Simulation summary

Within AM05, the (001) surface of germanium ditelluride (GeTe$_{2}$) in C2/c, no. 15 (20.1 Å thick) is found to have an ionisation energy of 5.15 eV.

The neutral boron interstitial in HfTi$_{2}$AlN in Cmcm, no. 63 (30-atom host supercell) was studied in vdW-DF3-opt2, where its density of states within about 0.4 eV of the Fermi energy equals 0.564 states/eV per atom.

Within PBEsol+DMFT, a tungsten atom occupying an aluminum lattice site (6-fold site) in delta-Pd$_{2}$Al$_{3}$ in P$\bar{3}$m1, no. 164 (substitution level 1/18) is found to have a largest lasting magnetic moment of any d shell in the paramagnetic regime of 0.018 Bohr magnetons and a maximum equal-time d-shell moment of 0.738 Bohr magnetons.

Measurements on MgTiO3 (R-3) find a formation enthalpy of -1570 kJ/mol (298 K, Kubaschewski's thermochemical tables). Within GGA-PBEsol, orthorhombic perovskite magnesium metatitanate is found to have a ΔE$_{f}$ of -3.01 eV per atom.